Calculated properties

Experimentally, Ba5Ta4O15 (P-3m1) has a volume of 14.29 Å³/atom (298 K, diffraction). Calculations on hexagonal perovskite Ba5Ta4O15 with PBE+D3 yield a volume of 14.4 Å³ per atom. With HSE06+D3, we obtain for LaRh (Cmcm) a volume of 21.9 Å³ per atom. In experiments on RbAg2SbS4 (P3221), the volume is 26.49 Å³/atom (diffraction). Calculations on RbAg2SbS4 (P3221) with PBE+D3 yield a volume of 26.2 Å³ per atom. In the lab, CuP2 (P21/c) shows a volume of 16.14 Å³/atom (diffraction). Calculations on copper phosphide (CuP2) (P21/c) with r2SCAN yield a volume of 16.0 Å³ per atom. Experiment gives CdCr2S4 (Fd-3m) a volume of 19.05 Å³/atom (diffraction). With B3LYP, we obtain for spinel CdCr2S4 (Fd-3m) a volume of 20.2 Å³ per atom. With r2SCAN+D4, we obtain for RuIn3 intermetallic (P42/mnm) a volume of 22.3 Å³ per atom. Calculations on gamma-Ag2WO4 (Fd-3m) with r2SCAN0 yield a volume of 14.6 Å³ per atom. Calculations on tetragonal GdC2 with r2SCAN0 yield a volume of 14.5 Å³ per atom. As measured, YGa (Cmcm) has a volume of 23.79 Å³/atom (diffraction). Calculations on YGa intermetallic (Cmcm) with MACE-MPA-0 (a learned potential that was trained on PBE), at its own relaxed structure and not DFT's yield a volume of 24.1 Å³ per atom. With HSE06, we obtain for silver vanadium oxide (Ag4V2O7) (Pbca) (remark: it relaxed far from the starting structure) a volume of 15.9 Å³ per atom. Experiment gives ZrSiO4 (I41/amd) a volume of 10.95 Å³/atom (diffraction). With r2SCAN, at 300 K with vibrations, we obtain for ZrSiO4 (I41/amd) a volume of 11.0 Å³ per atom. Measurements on Cu2CoSnS4 (I-42m) find a volume of 19.63 Å³/atom (diffraction). With r2SCAN, we obtain for Cu2CoSnS4 (I-42m) a volume of 19.4 Å³ per atom. With vdW-DF3-opt2, we obtain for strontium bismuth oxide (Sr2Bi2O5) (Pnma) a volume of 18.8 Å³ per atom. Experimentally, LuFe2O4 (R-3m) has a volume of 12.34 Å³/atom (diffraction). With r2SCANh, we obtain for lutetium iron oxide (LuFe2O4) (R-3m) a volume of 12.0 Å³ per atom. Measurements on K2AgIn3Se6 (C2/c) find a volume of 29.69 Å³/atom (293 K, diffraction). Calculations on K2AgIn3Se6 (C2/c) with MS2 yield a volume of 30.5 Å³ per atom. Measurements on Mn2VGa (Fm-3m) find a volume of 14.15 Å³/atom (diffraction). With PBEsol, we obtain for Heusler Mn2VGa a volume of 11.8 Å³ per atom.